{"formula": "La3YSe6", "sg": "Ia-3", "xc": "r²SCAN", "net magnetic moment μ [Bohr magnetons per atom]": 0.0}
{"formula": "MnCoB2", "sg": "No. 2", "xc": "r²SCAN", "net magnetic moment μ [Bohr magnetons per atom]": 0.0, "measured": "Co0.5Mn0.5B (alloy, Pnma): saturation moment per atom 0.4245 μB (VSM)"}
{"formula": "NaW2Si5P7", "sg": "No. 10", "xc": "r²SCAN", "net magnetic moment μ [Bohr magnetons per atom]": 0.0}
{"formula": "spinel CoFe2O4", "xc": "r2SCAN+U", "net magnetic moment μ [Bohr magnetons per atom]": 1.0, "measured": "saturation moment per atom 0.529 μB (spinel)"}
{"formula": "CsPdRh2Te6", "sg": "No. 162", "xc": "r²SCAN", "net magnetic moment μ [Bohr magnetons per atom]": 0.0}
{"formula": "SrTh13RuS13", "sg": "No. 146", "xc": "r2SCAN+rVV10", "net magnetic moment μ [Bohr magnetons per atom]": 0.0}
{"formula": "KZr6AlSi9Te2", "sg": "No. 115", "xc": "r2SCAN+rVV10", "net magnetic moment μ [Bohr magnetons per atom]": 0.0}
{"formula": "ordered ZnSn0.5Si0.5As2", "sg": "No. 121", "xc": "HSE06+D3", "net magnetic moment μ [Bohr magnetons per atom]": 0.0}
{"formula": "CuReO4", "sg": "No. 215", "xc": "r2SCAN+U+rVV10", "net magnetic moment μ [Bohr magnetons per atom]": 0.0}
{"formula": "Ce6PtZrO15", "sg": "No. 69", "xc": "r²SCAN", "net magnetic moment μ [Bohr magnetons per atom]": 0.0}
{"formula": "ordered BeGe0.5Si0.5N2", "sg": "No. 121", "xc": "r²SCAN", "net magnetic moment μ [Bohr magnetons per atom]": 0.0}
{"formula": "ZnInAl4As5Te", "sg": "No. 31", "xc": "r²SCAN", "net magnetic moment μ [Bohr magnetons per atom]": 0.0}
{"formula": "Zr2VRe3", "sg": "No. 166", "xc": "r²SCAN", "net magnetic moment μ [Bohr magnetons per atom]": 0.0}
{"formula": "CuBTe2", "sg": "No. 33", "xc": "r2SCAN+rVV10", "net magnetic moment μ [Bohr magnetons per atom]": 0.0}
{"formula": "AgGaSe2", "sg": "P-4m2", "xc": "r2SCAN+rVV10", "net magnetic moment μ [Bohr magnetons per atom]": 0.0}
{"formula": "Ti3BO", "sg": "No. 63", "xc": "r²SCAN", "net magnetic moment μ [Bohr magnetons per atom]": 0.0}